Calculated properties

formula & space group & system & functional & volume [Å³/atom] & experiment \\
\hline
Au2Cu & P-1 & - & PBEsol & 15.1 & - \\
BaSr3ZnAu & Pmm2, no. 25 & - & PBEsol & 37.7 & - \\
GaAlB3N5 & R3m & - & HSE06 & 7.8 & - \\
SiO2 & C2221 & +3% uniaxial strain along [001] & non-SCC DFTB (tight binding) & 14.3 & unstrained SiO2 (C2221): volume = 15.08 Å³/atom (diffraction) \\
CdNiOS & P4/nmm, no. 129 & - & MACE-MPA-0 (machine-learned potential) & 17.9 & - \\
LaCu4In & F-43m & - & HSE06 & 17.1 & - \\
Mg2La2CuAgP4 & Cm, no. 8 & - & r2SCAN & 21.4 & - \\
yttrium oxytelluride & I4/mmm, no. 139 & under 10 GPa pressure & LDA & 16.4 & - \\
CdAl4As4Te & R3m, no. 160 & - & r2SCAN & 24.9 & - \\
Mg3ZnO & Pm-3m, no. 221 & - & r²SCAN-L & 14.8 & - \\
Cu2GaAlO4 & I-4, no. 82 & - & HSE12 & 11.4 & - \\
BaCuAlSi2 & I-4m2, no. 119 & +1.6% axial strain in the [001] direction & HSE06 & 20.0 & - \\
Pb2SnCl6 & R-3m, no. 166 & - & rev-vdW-DF2 & 30.1 & - \\
Ta4NbW & C2/m, no. 12 & +1.6% (010) biaxial strain & PET-OMAD-S (machine-learned potential) & 17.5 & - \\
Zn2Cd2SSe2Te & Amm2, no. 38 & - & PET-OMat-S+D3(BJ) (machine-learned potential) & 26.1 & - \\
Sn3TeSe8 & R-3m, no. 166 & - & vdW-DF-cx & 26.6 & - \\
LiAgB2S4 & I-4, no. 82 & - & r2SCAN & 15.5 & - \\
CuBSSe & I2_12_12_1, no. 24 & - & r2SCAN & 15.4 & - \\
Ta3N2 & R-3c & - & HISS+SOC & 12.1 & - \\
ZnCdSn2P2As2 & C2 & +2% uniaxial strain along [001] & PBEsol & 25.1 & - \\
Mg5CdZn2O8 & P4/mmm, no. 123 & under 5 GPa pressure & PBEsol & 9.8 & - \\
potassium auride & P-6m2, no. 187 & - & MS1 & 39.2 & - \\
BaSrMg2Ge2 & P4mm & - & PET-OMat-S (machine-learned potential) & 28.2 & - \\
cadmium diphosphide & P6_3/mmc, no. 194 & - & HSE06 & 22.3 & CdP2 (Pna21): volume = 23.07 Å³/atom (diffraction) \\